Simulation summary

We ran PET-OMat-S (machine-learned potential) on TiCo$_{2}$NiSi$_{2}$ in Pmc2$_{1}$, No. 26 and found that its enthalpy of formation is -0.51 eV atom⁻¹.
When BaPb$_{2}$Zr$_{3}$O$_{9}$ in Amm2, No. 38 (+3% strain along the [100] axis, no transverse cell relaxation) is calculated with HSE06@PBE, the computed E$_{gap}$ is 4.41 eV.
When dhcp Al is calculated with DFT (LDA), the average volume per atom is 15.8 Å³/atom. As measured, Al (Fm-3m) has a volume of 16.60 Å³/atom (diffraction).
We ran PBEsol+D3(BJ) on matlockite-type BaFI (+1.6% strain along the [100] axis, no transverse cell relaxation) and found that its conduction-band effective mass is 0.46 m₀.
When LiLa4AuO8 in Cmmm is calculated with PBE+D3(BJ) (remark: doubtful: it includes the strain energy of another functional's geometry), the enthalpy of formation is -2.66 eV atom⁻¹.
We ran DFT-PBE on CdAl2GeO6 in R3 and found that its enthalpy of formation is -2.12 eV atom⁻¹.
When Lu$_{2}$CH$_{2}$ in I$\bar{4}$m2, No. 119 is calculated with DFT-PBEsol, the enthalpy of formation is -0.16 eV atom⁻¹.
We ran DFT (LDA) on CuPt-ordered InAs$_{0.5}$Sb$_{0.5}$ in R3m, No. 160 and found that its computed E$_{gap}$ is 0.00 eV. In the lab, InAs0.5Sb0.5 (alloy, zinc blende, F-43m) shows a band gap of 0.11 eV (film, 5 K, magneto-infrared transmission).